Simulation summary

Q: What does GGA-PBEsol give for sillenite-type Bi12GeO20 (remark: of the electrons alone, at long wavelengths)?
A: The refractive index is 2.55 and the birefringence is 0.000.
In experiments on it, the refractive index is 2.6 (single crystal, at 633 nm).

Q: What does r2SCAN0 give for KDP-type NH6AsO4 (remark: of the electrons alone, at long wavelengths)?
A: The refractive index is 1.53 and the birefringence is 0.0757.
When it is measured, the refractive index is 1.5777 (at 589 nm, in the basal plane).

Q: What does revPBE give for BaSm2Ti4O12 (Pm) (remark: of the electrons alone, at long wavelengths)?
A: The refractive index is 2.38 and the birefringence is 0.103.

Task: estimate the HSE result for GdAlO3 perovskite (Pnma) (remark: of the electrons alone, at long wavelengths).
Answer: refractive index 1.98 and birefringence 0.0270

Q: What does revPBE+D3 give for monoclinic GaTe (remark: of the electrons alone, at long wavelengths)?
A: The refractive index is 3.45 and the birefringence is 0.120.

Task: estimate the HSEsol result for EuWO4 (I41/a) (remark: of the electrons alone, at long wavelengths).
Answer: refractive index 2.00 and birefringence 0.0201

Q: What does revPBE give for YAlO3 (Pnma) (remark: of the electrons alone, at long wavelengths)?
A: The refractive index is 2.03 and the birefringence is 0.0354.
In the lab, it shows a refractive index of 1.96 and a size of the birefringence of 0.017 (single crystal, at 589 nm).

Q: What does PBEsol+U give for rutile MnF2 (P42/mnm) (remark: of the electrons alone, at long wavelengths, on the crystal relaxed again in that, with a U of 3.9 eV on Mn)?
A: The refractive index is 1.57 and the birefringence is 0.0333.
In experiments on it, the refractive index is 1.476 (rutile, single crystal) and the size of the birefringence is 0.029 (at 632 nm).

Q: What does r²SCAN give for CdO (No. 225) (geometry optimized at the r²SCAN-D4 level) (remark: of the electrons alone, at long wavelengths)?
A: The refractive index is 2.41 and the birefringence is 0.000.
In experiments on it, the refractive index is 2.49 (at 671 nm, lithium light).

Task: estimate the PBE0 result for B1 RbI (remark: of the electrons alone, at long wavelengths).
Answer: refractive index 1.61 and birefringence 0.000
In the lab, it shows a refractive index of 1.605 (extrapolated to infinite wavelength).

Q: What does BLYP give for Ba3NiTa2O9 (No. 164) (remark: of the electrons alone, at long wavelengths)?
A: The refractive index is 2.29 and the birefringence is 0.0102.

Q: What does r2SCAN+D3 give for orthorhombic GeS (remark: D3 may have made this false; of the electrons alone, at long wavelengths)?
A: The refractive index is 3.16 and the birefringence is 0.105.
Experiment gives it a refractive index of 3.267 (at 589 nm).

Task: estimate the GGA-PBEsol result for orthorhombic GeSe (remark: of the electrons alone, at long wavelengths).
Answer: refractive index 4.57 and birefringence 0.261
In the lab, it shows a refractive index of 4.25 (at 589 nm).

Q: What does r2SCAN0 give for Mg3(BO3)2 (No. 58) (remark: of the electrons alone, at long wavelengths)?
A: The refractive index is 1.62 and the birefringence is 0.0178.
Measurements on it find a refractive index of 1.67 (single crystal, at 589 nm, greatest principal value).

Task: estimate the HSEsol result for CoTiO3 (R-3) (remark: of the electrons alone, at long wavelengths).
Answer: refractive index 2.30 and birefringence 0.166

Task: estimate the r2SCANh result for tetragonal spinel LiZnNbO4 (remark: of the electrons alone, at long wavelengths).
Answer: refractive index 2.00 and birefringence 0.0377